Ag3AuGa3 (Amm2); r2SCAN (remark: doubtful: the cell and its end members may not have kept one structure); mixing energy relative to Ag$_4$Ga$_3$ and Au$_4$Ga$_3$ in the I4mm structure -23.16 meV atom⁻¹
tetragonal FeLaCN (P4/nmm); LDA; density of states within about 0.4 eV of the Fermi energy 0.421 states/eV per atom
Ca2Pt3PdZn4 (P-4m2); PBEsol; density of states within about 0.4 eV of the Fermi energy 0.322 states/eV per atom
Ge9Si7 (Cm); vdW-DF3-opt2; theoretical largest energy gap near the Fermi level 0.517 eV; theoretical HOMO-LUMO gap 0.517 eV
monoclinic Sr$_2$P$_2$O$_7$ (C2/m), (1 1 0) slab, 17.0 Å slab; r2SCAN; electron affinity 0.70 eV
Cd7ZnS5Se3 (P3m1), neutral S-on-Se antisite (site 3 of 3), 48-atom cell, from the pure elements; PET-OMat-S (machine-learned potential); E$_f$ -0.15 eV
triclinic TiCsSeS$_2$ (P$\bar{1}$), (1 0 0) slab, 10.8 Å slab; HSE06; surface energy σ 0.24 J/m²
monoclinic ZnNaCsS$_2$ (C2/c); PBEsol; harmonic average of the effective mass of holes over crystal directions 0.783 m0
tetragonal CoCu$_2$Sr$_2$O$_2$S$_2$ (I4/mmm), (1 0 0) slab, 3.8 Å slab; r2SCAN; magnetic moment per atom 0.31 μB/atom
MgPt2Ni (I4/mmm), (100) surface, 3.9 Å film; PBEsol; theoretical band gap E$_g$ 0.00 eV
MgAg3In3 (R-3), (10-11) surface, 12.7 Å film; r2SCAN; density of states within about 0.2 eV of the Fermi energy 0.349 states/eV per atom
ScOBr, titanium substitutional on scandium in a sheet, 1 of 8 replaced; HSEsol; theoretical largest energy gap near the Fermi level 2.667 eV; theoretical HOMO-LUMO gap 2.667 eV; M$_{tot}$ per cell 1 μB; maximum atom-resolved spin moment 0.758 μB
Ta4AlGe (I422), As substituting for Ge, 1 in 4; PBEsol; substitution energy E$_{sub}$ -0.05 eV
tetragonal Ni$_2$SrSi$_2$N (I4/mmm); LDA; density of states within about 0.4 eV of the Fermi energy 0.352 states/eV per atom
hexagonal Zn$_6$Pt$_4$La (P$\bar{6}$m2), neutral platinum-site vacancy (10-fold site), relative to the pure elements, supercell of 33 atoms; HSE06 (remark: doubtful: it includes the strain energy of another functional's geometry); E$_f$ 2.06 eV
monoclinic Cr$_2$Tl$_4$F$_2$I$_3$Cl$_3$ (C2); SevenNet-l3i5 (machine-learned potential); volume 30.3 Å³/atom
Ti6WIr5 (Cmmm), (010) surface, 6.4 Å film; r2SCAN; theoretical band gap E$_g$ 0.00 eV
orthorhombic Mg$_2$SiO$_4$ (Fddd); MACE-MPA-0 (machine-learned potential); volume 10.8 Å³/atom; vs experiment: Mg2SiO4 (Pnma): volume = 10.37 Å³/atom (diffraction)
trigonal SnZrS$_2$Te$_2$ (P3m1), tungsten substitutional on tin (next to 6 Te), 1 of 8 replaced; LDA (remark: doubtful: it includes the strain energy of another functional's geometry); substitution energy E$_{sub}$ 0.72 eV
BaPtZn3 (Cmc21), (010) surface, 6.0 Å film; r²SCAN+SOC (remark: doubtful: it includes the strain energy of another functional's geometry); surface energy σ 0.62 J/m²
orthorhombic WS$_2$ (Pmn2$_1$); HSE06+D3(BJ); volume 17.2 Å³/atom; vs experiment: WS2 (R3m): volume = 17.74 Å³/atom (diffraction)
tetragonal Ga$_3$B$_4$P$_7$ (I$\bar{4}$m2), germanium substitutional on gallium (site 2 of 2), with 6.67% germanium; r2SCAN; unit cell dimension a 3.446 Å; c-axis lattice parameter 35.44 Å; mean distance between the dopant and its 4 nearest neighbours 2.300 Å; atomic volume change ΔΩ/Ω$_0$ -0.111 %
orthorhombic Au$_4$Y$_3$Si$_4$ (Immm), silver substitutional on gold (3-fold site), with 12.5% silver; r2SCAN; unit cell dimension a 4.126 Å; b 4.213 Å; c-axis lattice parameter 24.93 Å; mean distance between the dopant and its 3 nearest neighbours 2.414 Å; atomic volume change ΔΩ/Ω$_0$ 0.177 %
ThSb (Pm-3m), (110) surface, 13.5 Å film; HSE06; WF 3.58 eV
SnTaNbO6 (Cm); mBEEF (remark: doubtful: it includes the strain energy of another functional's geometry); E$_f$ -2.61 eV per atom
monoclinic SnSr$_2$I$_6$ (C2/m), nanosheet, 2-layer; optB86b-vdW; ionisation energy 6.24 eV
Na3InP2 (P21/c); HSE06; theoretical largest energy gap near the Fermi level 1.428 eV; theoretical HOMO-LUMO gap 1.428 eV; vs experiment: band gap = 1.37 eV (powder, UV-Vis reflectance)
Hg3Zn2SeTe4 (Imm2), (010) surface, 8.9 Å film; r2SCAN; ionisation energy 5.15 eV
rhombohedral SnAlS$_2$ (R$\bar{3}$m), neutral aluminum on the tin site, relative to the pure elements, supercell of 28 atoms; HSE06 (remark: doubtful: it includes the strain energy of another functional's geometry); E$_f$ 0.06 eV
triclinic TlC$_4$O$_2$F$_2$ (P$\bar{1}$), indium substitutional on thallium, 1 of 4 replaced; PBEsol; unit cell dimension a 3.752 Å; b 6.894 Å; c-axis lattice parameter 10.15 Å; mean distance between the dopant and its 10 nearest neighbours 2.993 Å; atomic volume change ΔΩ/Ω$_0$ -0.210 %
MgHfZn11 (P-1), Li substituting for Zn (site 5 of 7), 1 in 22; r2SCAN; density of states within about 0.4 eV of the Fermi energy 0.231 states/eV per atom
tetragonal AuPt$_9$V$_2$ (P4/mmm), neutral gold on the vanadium site, 24-atom supercell; PBEsol; average outward relaxation of the first-neighbor shell around the defect 0.050 Å; max. displacement of host atoms 0.081 Å